crystal; space group; system; method; remark; result; measured
Li2SiSe3; Imm2; -; HSE06 hybrid DFT; without LO-TO splitting; highest Γ-point phonon frequency 487 1/cm; -
Zn2TeSe; Cm; +2.4% biaxial strain in the (001) plane; mBEEF; -; calculated minimum direct energy gap 1.632 eV; unstrained ZnSe0.5Te0.5 (alloy, F-43m): band gap = 2.12 eV
Ca2GeI6; R-3m; -; r²SCAN+rVV10; doubtful: it includes the strain energy of another functional's geometry; ΔH_f -1.59 eV/atom; -
τ-AlMn; P4/mmm; -0.5% strain applied along the [100] axis; r2SCAN meta-GGA; -; "cell parameter along the c axis 3.669 Å; crystal density 5.061 g/cm^3; mean nearest-neighbour (NN) spacing 2.651 Å; distance from manganese to the closest atom in its first coordination shell 2.651 Å; maximum first-shell Mn–neighbour separation r_max 2.713 Å; mean ε_trans 0.183 %"; "unstrained AlMn (τ (L1_0), P4/mmm): density = 5.2 g/cm³; unstrained AlMn (τ, tetragonally distorted CsCl type, P4/mmm): a = 2.77, c = 3.54 Å"
CuTiB; Cmcm; (001) biaxial strain, ε = -1.5%; DFT (PBEsol); -; "DOS near E_F (about ±0.2 eV) 0.343 states/eV per atom; E_strained − E_unstrained 6.007 meV/atom; mean in-plane normal stress in the tension-positive convention -6.150 GPa"; -
BeAg2PbO4; I-4; -; DFT (PBEsol); -; average volume per atom 13.3 A^3/atom; -
Co2NbSi2; I4/mmm; +2.4% biaxial strain in the (100) plane; HSE06 hybrid DFT; -; "DOS near E_F (about ±0.2 eV) 0.347 states/eV per atom; E_strained − E_unstrained 18.15 meV/atom; mean in-plane normal stress in the tension-positive convention 9.255 GPa"; -
ZrLi2KCsS4; P2; -; r2SCAN meta-GGA; -; "frequency of the lowest Γ-point optical mode (negative values denote imaginary frequencies) 14.65 1/cm; average ε_∞ 3.460; polarization-averaged long-wavelength refractive index 1.860"; -
Zn2HgCd3Se6; P3m1; -; HSE06 hybrid DFT; -; calculated band gap 1.17 eV; -
TaHf3C4; Cmmm; -; r²SCAN+rVV10; -; ΔH_f -1.12 eV/atom; -
Ta2NbWRu2; Cmmm; at 20 GPa; DFT (PBEsol); without LO-TO splitting; highest Γ-point phonon frequency 273 1/cm; -
Al3Ga4InN8; R3m; -; DFT (PBEsol); doubtful; ε(0) 10.3; -
Pd2NbCd; P4/mmm; -; DFT (PBEsol); -; frequency of the lowest Γ-point optical mode (negative values denote imaginary frequencies) 100.8 1/cm; -
Mg3CdGe8; R-3m; -; DFT (PBEsol); without LO-TO splitting; highest Γ-point phonon frequency 266 1/cm; -
SrRa2Se3; Immm; -; r2SCAN meta-GGA; -; average volume per atom 37.1 A^3/atom; -
CdI2-type HfS2; -; -1.5% strain applied along the [11-20] axis; HSE06+D3(BJ); -; calculated band gap 1.75 eV; unstrained HfS2 (1T layered, P-3m1): band gap = 2.0 eV